DFT results

## ZnGeSe2 (P3m1)
r2SCAN+rVV10 results
formation enthalpy: -0.45 eV/atom

## CuI3 (R-3m)
r2SCAN+D4 results
formation enthalpy: 0.04 eV/atom

## NiCuAl2Si2 (R-3m)
r²SCAN results
formation enthalpy: -0.28 eV/atom

## Yb2InPb2 (Cmmm)
r²SCAN results
formation enthalpy: -0.55 eV/atom

## TaS2 (P6_3/mmc)
r²SCAN results
formation enthalpy: -1.20 eV/atom
experiment: formation enthalpy -354 kJ/mol (powder, Kubaschewski's thermochemical tables)

## TiBH (P6_3/mmc)
r²SCAN results
formation enthalpy: -0.81 eV/atom

## Li2TbTl (Fm-3m)
PBEsol results
formation enthalpy: -0.28 eV/atom

## TaRh2B2 (P3_1)
PBEsol results
formation enthalpy: -0.63 eV/atom

## Be(N3)Br (P2_1/c)
r²SCAN results
formation enthalpy: -0.26 eV/atom

## half-Heusler YPtBi
r2SCAN+rVV10 results
formation enthalpy: -1.16 eV/atom

## BaCl2 (P4/nmm)
r²SCAN results
formation enthalpy: -2.90 eV/atom
experiment: BaCl2 (C23, Pnma): formation enthalpy -859.8 kJ/mol, or -2.97 eV/atom (298 K)

## InZrS2 (P6_3/mmc)
r²SCAN results
formation enthalpy: -1.29 eV/atom